DFT results

When hexagonal lithium indate in #187 is calculated with DFT (PBE), the formation enthalpy is -1.67 eV/atom. We ran DFT (PBE) on tetragonal La3N3O4Ti2 in #119 (-3% equibiaxial strain in (001)) and found that its average volume per atom is 13.2 A^3/atom. When trigonal HfN2W in #156 is calculated with DFT (PBE), the DOS within ~0.2 eV of EF is 0.253 states/eV per atom and the average vF is 2.323 10⁵ m/s. When orthorhombic Ag3Al5Cu4 in #35 is calculated with SevenNet-0 (machine-learned potential), the formation enthalpy is -0.11 eV/atom. When BaSi2 (Pnma) is measured, the formation enthalpy is -140 kJ/mol (powder, Knudsen effusion vapour pressures). We ran DFT (PBE) on hexagonal barium silicide in #191 and found that its formation enthalpy is -0.33 eV/atom. We ran DFT (PBEsol) on monoclinic CoO2Zn in #8 and found that its spin polarization P close to the Fermi level is -88.79 % and its maximum spin magnetic moment on a single atom is 2.503 μ_B. We ran DFT (r2SCAN) on cubic SnTh in #221 (remark: without LO-TO splitting) and found that its highest phonon wavenumber at q = 0 (without LO–TO splitting) is 102 cm⁻¹. We ran DFT-LDA on rhombohedral MnO3Sn in #148 (fixed CoMnO3 cell) and found that its net magnetization is 0.41 Bohr magnetons per atom. When CsCl-type lead(II) selenide is calculated with rev-vdW-DF2 (remark: doubtful), the DOS within ~0.4 eV of EF is 0.366 states/eV per atom. When cubic perovskite SrFeO3 in Pm-3m (spins ferromagnetic) is calculated with DFT (PBEsol), the formation enthalpy is -2.26 eV/atom. When unstrained BN (F-43m) is measured, the volume is 5.91 Å³/atom (diffraction). We ran non-SCC DFTB (tight binding) on w-BN in P63mc (+3% uniaxial strain along [11-20]) and found that its average volume per atom is 6.5 A^3/atom. We ran DFT (PBEsol) on Li3TaO4 in Pmn21 (-0.5% uniaxial strain along [001]) (remark: doubtful) and found that its harmonic mean of the directional hole effective masses is 3.327 m_e.